Computed values

PtGe₃Ni₂Si₃ (space group Amm2) was studied in rSCAN, where its density of electronic states g(E) within roughly 0.2 eV on either side of the Fermi level equals 0.381 states/eV per atom.

Within r²SCAN, Ga₄BAs₄Sb (space group R3m) (lattice fixed to that of Ga₄BP₄Sb) is found to have an average distance from each atom to its closest neighbor of 2.322 angstrom and a mean distance d_avg of the 4 nearest atoms from the As site of 2.347 angstrom.

Within r²SCAN, HfRh4In2Si (space group P4/mmm) (+2% biaxial strain in the (001) plane) is found to have a cell parameter a of 4.363 angstrom, a lattice constant c of 6.655 angstrom, a ρ_calc of 11.11 g cm⁻³, an average distance from each atom to its closest neighbor of 2.706 angstrom, a shortest bond length from Hf to its first coordination sphere of 2.823 angstrom and a maximum first-shell bond length around hafnium of 3.085 angstrom.

Within r²SCAN+D3(BJ), Li₂MgCdF₆ (space group P4/mmm) (remark: doubtful) is found to have an orientationally averaged effective hole mass (harmonic average) of 0.841 m₀.

HfPdNi2Si4 (space group Pm) (+2.4% uniaxial strain along [001], other dimensions held) was studied in PET-OMat-S (machine-learned potential), where its E_strain equals 3.764 meV atom⁻¹ and its tension-positive uniaxial stress equals 3.575 GPa.

Within PET-OMAD-S (machine-learned potential), Au₂ZnGeS₄ (space group Pmn2₁) is found to have a Voigt–Reuss–Hill shear modulus of 18.70 GPa, a Hill Young's modulus E_H of 48.57 GPa, a Poisson's ratio from the Hill-averaged bulk and shear moduli of 0.299, a speed of sound (longitudinal, polycrystalline) of 3.137 km s⁻¹, a polycrystalline transverse sound velocity of 1.681 km s⁻¹ and a Debye characteristic temperature from elastic data of 203.5 K.

HfCr₂N (space group Cm) was studied in LDA, where its net magnetic moment μ equals 0.3 μB/atom.

Within r²SCAN, Cu4P2O9 (space group Pnma) is found to have a highest spin magnetic moment among all atomic sites of 0.723 Bohr magnetons.

Within r²SCAN, pyrite-type platinum pernitride (uniaxially strained by +1.5% along [001], zero transverse strain) is found to have a calculated smallest valence-to-conduction band gap at the same k-point of 1.724 eV.

In₅AlP₂As₄ (space group P4mm) was studied in PBEsol, where its average volume per atom equals 21 Å^3/atom.

Within r²SCAN, MgZnGeO₄ (space group Cm) (lattice fixed to that of MgZnHfO₄) (remark: doubtful: a control may not isolate what it is meant to, or may not be quite as described) is found to have a median of the optical transition energies of 8.669 eV.

Bi₂OS₂ (space group P4/nmm) (at 8 GPa) was studied in HSE06+D3, where its calculated VBM–CBM gap equals 1.1 eV. When Bi2OS2 (P4/nmm) is measured, the optical gap is 0.99 eV (from a Tauc plot that assumes a direct transition, at an unstated temperature, by diffuse reflectance, on a powder).

LaAlSe₃ (space group Pm3̄m) was studied in r²SCAN, where its ρ_calc equals 5.626 g cm⁻³, its average distance from each atom to its closest neighbor equals 2.662 angstrom, its cell parameter a equals 4.917 angstrom and its mean distance d_avg of the 2 nearest atoms from the Se site equals 2.459 angstrom.

Ta₃Os (space group Pm3̄n) (uniaxially strained by +1.5% along [110], zero transverse strain) was studied in r²SCAN, where its density of electronic states g(E) within roughly 0.2 eV on either side of the Fermi level equals 0.570 states/eV per atom, its E_strain equals 4.714 meV atom⁻¹ and its tension-positive uniaxial stress equals 5.861 GPa.

Mn₃FePt₂ (space group P4/mmm) (lattice fixed to that of Mn₃FeNi₂) was studied in PBEsol, where its net magnetic moment μ equals 1.3 μB/atom.

L12 UIr₃ was studied in r²SCAN, where its bulk modulus K equals 289 GPa.

Na₆PO₅Br (space group F4̄3m) was studied in SG4, where its calculated VBM–CBM gap equals 2.5 eV.

Within HSE06+D3, COSe (space group R3m) (+1.5% equibiaxial strain in (101̄0)) is found to have a lattice constant c of 6.127 angstrom, a ρ_calc of 2.255 g cm⁻³, an average distance from each atom to its closest neighbor of 1.340 angstrom, a shortest bond length from C to its first coordination sphere of 1.159 angstrom, a maximum first-shell bond length around carbon of 1.159 angstrom and an out-of-plane strain ε_⊥ for the (101̄0) orientation of -0.722 %.

Within BEEF-vdW, Sc₃Cd₂In (space group P4/mmm) is found to have a density of electronic states g(E) within roughly 0.2 eV on either side of the Fermi level of 1.055 states/eV per atom.

MoCu₃S₄ (space group P4̄3m) was studied in HSE06, where its net magnetic moment μ equals 0.1 μB/atom.

Within HSE06, HgZn₄Te₅ (space group R3m) (-1% [0001] uniaxial strain) is found to have a calculated smallest valence-to-conduction band gap at the same k-point of 1.341 eV.

Al3BN3P (space group Cm) was studied in vdW-DF-C09, where its density of electronic states g(E) within roughly 0.2 eV on either side of the Fermi level equals 0.029 states/eV per atom.

Within r²SCAN, ZrSnSe2S2 (space group P-4) (at 4.5 GPa) (remark: doubtful) is found to have an orientationally averaged effective hole mass (harmonic average) of 0.960 m₀.

AgSbTe2 (space group Amm2) was studied in OFR2, where its density of electronic states g(E) within roughly 0.2 eV on either side of the Fermi level equals 0.427 states/eV per atom, its average band velocity magnitude at E_F equals 6.026 10⁵ m/s and its E − E(Cmmm) equals -3.42 meV atom⁻¹.